Calculations on the Sc2ZnAl3 (10-10) surface in P63/mmc, #194 (13.8 Å thick film) with GGA-PBEsol yield a density of electronic states g(E) within roughly 0.2 eV on either side of the Fermi level of 0.805 states/eV per atom.
Calculations on LaN2 in Fm-3m, #225 with GGA-PBEsol yield a mean atomic volume of 15.9 Å^3/atom.
With PET-OMat-S (machine-learned potential), we obtain for neutral Au on the Zn site (AuZn) (site 4 of 7) in Au3Zn13 in Amm2, #38 (32-atom supercell, Au-rich conditions) a formation energy of -0.60 eV.
With HSE06, we obtain for IrCoCu2Al6 in P3m1, #156 an incompressibility of 135 GPa.
With GGA-PBEsol, we obtain for a Ni substitutional on Nb (NiNb) in m-lanthanum orthoniobate (1-in-4 replacement) a calculated width of the largest electronic gap close to EF of 2.292 eV and a calculated E_gap (HOMO-LUMO) of 0.141 eV. In experiments on LaNbO4 (C2/c), the optical gap is 4.35 eV (from a fit that allows for excitons, at an unstated temperature, by diffuse reflectance, on a powder).
With HSE06, we obtain for the (10-11) surface of RuIr3 in P63/mmc (9.6 Å film) a calculated bandgap energy of 0.00 eV.
Calculations on the TaRu5Si4 (110) surface in P4/mmm, #123 (8.2 Å thick film) with r²SCAN yield an average distance from each atom to its closest neighbor of 2.493 Å, a film thickness measured between the outermost atomic centers of 6.691 Å and a shortest interatomic contact of 2.408 Å.
Calculations on wurtzite indium monoarsenide with LDA yield a mean atomic volume of 27.2 Å^3/atom. Measurements on InAs (F-43m) find a volume of 27.79 Å³/atom (diffraction).
With r²SCAN, we obtain for the (001) surface of PdNi4S8 in F-43m (4.7 Å film) an average distance from each atom to its closest neighbor of 2.205 Å, a film thickness measured between the outermost atomic centers of 2.770 Å and a shortest interatomic contact of 2.200 Å.
With r2SCAN+D3(BJ)+SOC, we obtain for the HfIr2In (100) surface in I4/mmm, #139 (8.6 Å thick film) a density of electronic states g(E) within roughly 0.2 eV on either side of the Fermi level of 0.536 states/eV per atom.
With GGA-PBEsol, we obtain for the (100) surface of Hf2Nb2CN2 in Imm2 (6.6 Å film) a surface energy of 1.86 J/m2.
Calculations on the CaTi2Ir2 (100) surface in I4/mmm, #139 (8.4 Å thick film) with TASK yield a density of electronic states g(E) within roughly 0.2 eV on either side of the Fermi level of 0.804 states/eV per atom.
Calculations on Cs3RbCd2Sn2Te8 in P222 with GGA-PBEsol yield a conduction-band effective mass of 0.34 m₀.
With GGA-PBEsol, we obtain for a neutral As-on-Pt antisite in MgPtAs in F-43m (48-atom cell, from the pure elements) (remark: doubtful) a formation energy of 0.90 eV.
With HISS+SOC, we obtain for the (110) surface of Pt4Ag in I4/m (13.3 Å film) (remark: doubtful: it includes the strain energy of another functional's geometry) a surface energy of 2.42 J/m2.
Calculations on MgZnAgF5 in Cmc21, #36 with HSE06 yield a calculated bandgap energy of 3.89 eV.
With r2SCAN+D3(BJ)-ATM, we obtain for a two-dimensional structure of ordered PtS0.75Se1.25 in Cm, #8 (1-layer-thick film) (remark: doubtful) an electron affinity (EA) of 4.19 eV.
With r2SCAN+D3(BJ)+SOC, we obtain for a neutral vacant Si site (VSi) (9-fold site) in BaPd6Si4 in P-6m2, #187 (33-atom supercell, referenced to the pure elements) (remark: doubtful: it includes the strain energy of another functional's geometry) a formation energy of 2.08 eV.
Calculations on a neutral vacant C site (VC) (next to 3 Hf, 2 Nb and 1 Ta) in Hf3Ta2NbC6 in P-1, #2 (24-atom supercell, referenced to the pure elements) with HSE06 (remark: doubtful: it includes the strain energy of another functional's geometry) yield a formation energy of 1.19 eV.
Calculations on a neutral vacant Ge site (VGe) (site 2 of 2) in a sheet of GeAs2 (germanium diarsenide) (48-atom supercell) with r²SCAN yield an ionisation energy of 5.40 eV.
With r²SCAN, we obtain for Hf5PtZn4 in P4/mmm, #123 a calculated bandgap energy of 0.00 eV.
Calculations on the CuBi3O6 (110) surface in P2/m, #10 (6.3 Å thick film) with r²SCAN yield an electron affinity (EA) of 4.34 eV.
Calculations on the NbRhPt3 (001) surface in Cmcm, #63 (7.7 Å thick film) with HSE06 yield a calculated bandgap energy of 0.00 eV.
Calculations on CdZn3Te4 in Pmm2 with PET-OMat-S (machine-learned potential) yield a mean atomic volume of 31.1 Å^3/atom.